Simulation summary

Mg2ZrTiO6 [P4/mmm], at 5 GPa, started as Cmmm by LDA → V/N 11.7 Å³/atom
LiPt<sub>4</sub>Au<sub>2</sub>Cd [#47], +1.2% biaxial strain in the (001) plane by LDA → near-Fermi-level density of states (DOS, window half-width ≈ 0.2 eV) 0.506 states/eV per atom, energy difference ΔE with respect to the unstrained lattice 2.759 meV/atom, ⟨σ<sub>∥</sub>⟩ (tension positive) 2.417 GPa
TaSe<sub>2</sub>, two-dimensional (2D) nanosheet by PET-MAD-S 1.6 (machine-learned potential) → lowest optical-branch frequency at the BZ center (negative for an imaginary mode) 140.9 cm^-1
Au<sub>2</sub>Ga [#139] by PBEsol → ΔH<sub>f</sub> -0.13 eV per atom
ZnHgTe2 [P4/mmm] by PET-OMat-S (machine-learned potential) → V/N 26.9 Å³/atom
Ta<sub>3</sub>S<sub>4</sub> [#12], +2% uniaxial strain along [100] by PET-OMat-S (machine-learned potential) → energy difference ΔE with respect to the unstrained lattice 2.874 meV/atom, σ (uniaxial, tension positive) 2.618 GPa
ZrTa3WC5 [Cm] by MACE-MPA-0 (machine-learned potential) (remark: without LO-TO splitting) → ω<sub>max</sub>(Γ) 661 cm^-1
ScIr<sub>2</sub> [#227], on the lattice of ScNi2 by PBE → near-Fermi-level density of states (DOS, window half-width ≈ 0.2 eV) 0.524 states/eV per atom
TiVS4 [P-3m1], on the lattice of TiSnS4 by PBE → magnetization M 0.17 μB per atom
Hg<sub>2</sub>NiOF<sub>4</sub> [#36] by PBE+U → max. atomic spin moment m<sub>s</sub> 1.830 Bohr magnetons
CoAg<sub>2</sub> [#164] by SevenNet-0 (machine-learned potential) (remark: not the ground state) → elastic stiffness coefficient c<sub>44</sub> 17.36 GPa, Poisson's ratio from the Hill-averaged bulk and shear moduli 0.378, isotropic aggregate V<sub>P</sub> 3.799 km/s, speed of sound (shear waves, polycrystal) 1.685 km/s, elastic Debye temperature θ<sub>D</sub> 227.0 K
Ti3Mo3C4Si2 [P3m1], +1.6% biaxial strain in the (0001) plane by PET-OMAD-S (machine-learned potential) → V/N 11.8 Å³/atom
NbWMo<sub>2</sub>S<sub>8</sub> [#44], +1.5% biaxial strain in the (010) plane by PBE+D3(BJ) (remark: doubtful) → near-Fermi-level density of states (DOS, window half-width ≈ 0.4 eV) 0.226 states/eV per atom
CuPt-ordered GaAlAs<sub>2</sub> by GFN1-xTB (tight binding) → V/N 22.8 Å³/atom
HfSnO4 [Cmmm], -1% uniaxial strain along [010] by LDA → V/N 12.1 Å³/atom
BiScAl<sub>2</sub>O<sub>6</sub> [#121] by SevenNet-l3i5+D3(BJ) (machine-learned potential) → lowest optical-branch frequency at the BZ center (negative for an imaginary mode) -209.4 cm^-1
rock-salt TiN [Fm-3m] by CHGNet 0.3.0 (machine-learned potential) (remark: without LO-TO splitting) → ω<sub>max</sub>(Γ) 271 cm^-1
Zn<sub>2</sub>InAl<sub>3</sub>O<sub>8</sub> [#166] by MACE-MPA-0 (machine-learned potential) → lowest optical-branch frequency at the BZ center (negative for an imaginary mode) 128.5 cm^-1
WMoSSe<sub>3</sub> [#156], +2% biaxial strain in the (0001) plane by GW (G0W0 from PBE) → calculated E<sub>g</sub> 1.11 eV
ZrTiTaN<sub>3</sub> [#156] by PBEsol → near-Fermi-level density of states (DOS, window half-width ≈ 0.4 eV) 0.394 states/eV per atom
Ti<sub>2</sub>CN [#59], -0.8% uniaxial strain along [100] by MACE-MPA-0 (machine-learned potential) → energy difference ΔE with respect to the unstrained lattice 1.008 meV/atom, σ (uniaxial, tension positive) -4.106 GPa
HfZrS<sub>4</sub>, two-dimensional (2D) nanosheet, +3% biaxial strain in its plane by HSE06 → calculated smallest valence-to-conduction band gap at the same k-point 2.328 eV
Ga<sub>6</sub>P<sub>5</sub>As [#146] by GFN1-xTB (tight binding) → V/N 22.7 Å³/atom
antiperovskite ZnCNi<sub>3</sub> by PBE → V/N 10.7 Å³/atom
MgHfP2 [R-3m] by PET-OMAD-S (machine-learned potential) → ΔH<sub>f</sub> -0.95 eV per atom
Ge2Bi2Te5 [Cm] by PBE (remark: doubtful: the k-points may have missed a band edge, or a crossing of bands) → calculated smallest valence-to-conduction band gap at the same k-point 0.329 eV
AlB<sub>5</sub>N<sub>6</sub> [#187], at 0.5 GPa by HSE06@PBE → calculated smallest valence-to-conduction band gap at the same k-point 5.202 eV
3R-CaSi<sub>2</sub> [#166] by MACE-MPA-0 (machine-learned potential) → V/N 22.0 Å³/atom; vs experimental value: CaSi2 (P-3m1): volume = 22.25 Å³/atom (diffraction)
wurtzite BeSe [P63mc] by r²SCAN → VRH shear modulus G 55.62 GPa, Hill Young's modulus E<sub>H</sub> 135.4 GPa, ΔE relative to the ZB phase 7.30 meV/atom, Poisson's ratio from the Hill-averaged bulk and shear moduli 0.218, isotropic aggregate V<sub>P</sub> 6.036 km/s
NbSSe, two-dimensional (2D) nanosheet by PBE (remark: doubtful) → workfunction 4.87 eV
SnSSe, two-dimensional (2D) nanosheet by PBE → lowest optical-branch frequency at the BZ center (negative for an imaginary mode) 126.6 cm^-1
hexagonal WO<sub>3</sub> [#191] by PBEsol → unit-cell parameter a 7.403 angstrom, unit-cell edge length c 3.808 angstrom, volumetric mass density 6.390 g cm⁻³, average nearest-neighbor distance 1.905 angstrom, shortest center-to-vertex distance in the O coordination polyhedron 1.904 angstrom, largest O–ligand distance in the first coordination shell 1.906 angstrom; vs experimental value: a = 7.298, c = 3.899 Å (powder, diffraction); WO3 (P21/c): density = 7.16 g/cm³ (crystalline, approximate)